Mg2Au3Ag3 in Immm, Ni atom occupying an Au lattice site (14-fold site), sublattice concentration 1/12 by r²SCAN => unit-cell parameter a 4.797 Å, unit-cell edge length b 4.803 Å, lattice constant c 12.02 Å, mean dopant-site bond length (CN = 14) 2.966 Å, volumetric strain based on volume per atom -1.172 %
CaNiGa2 in Cmcm by r²SCAN => unit-cell parameter a 4.004 Å, unit-cell edge length b 10.35 Å, lattice constant c 6.935 Å, ρ_calc 5.508 g cm⁻³, average nearest-neighbor distance 2.538 Å, shortest interatomic distance 2.441 Å; vs experiment: a = 4.058, b = 10.364, c = 6.959 Å (293 K, Guinier X-ray powder diffraction, on the paper's own axes)